## MoZrS₄ (space group Pmmn, No. 59), +1.2% axial strain in the [100] direction
rVV10 results
volume: 20.5 Å^3/atom

## InFe₂MoN (space group P4/mmm, No. 123)
mBEEF results
volume: 12.7 Å^3/atom

## HgCd₆Se₃Te₄ (space group R3m, No. 160)
PBEsol results
volume: 31.6 Å^3/atom

## Sr3InO (space group Pm-3m)
r2SCAN results
volume: 28.2 Å^3/atom

## AlGaIn₂As₄ (space group Cm, No. 8)
MACE-MPA-0+D3(BJ) (machine-learned potential) results
volume: 25.6 Å^3/atom

## Al₂BaSe₄ (space group Cccm, No. 66)
r2SCAN results
volume: 29.3 Å^3/atom

## Zn7SeS5Te (space group Cm)
PBEsol results
volume: 20.7 Å^3/atom

## molybdenum mononitride (space group P6̄2m, No. 189)
PBEsol results
volume: 10.6 Å^3/atom
expt.: MoN (P63mc): volume = 10.01 Å³/atom (diffraction)

## PdRuSc₂ (space group P4/mmm, No. 123)
optB88-vdW results
volume: 17.1 Å^3/atom

## Ga₃B₂P₅ (space group R3m, No. 160)
PET-OMat-S (machine-learned potential) results
volume: 17.0 Å^3/atom

## gadolinium orthogallate (space group R3c, No. 161)
r²SCANh results
volume: 11.1 Å^3/atom

## RbGeH₂ (space group C2, No. 5)
BEEF-vdW results
volume: 26.8 Å^3/atom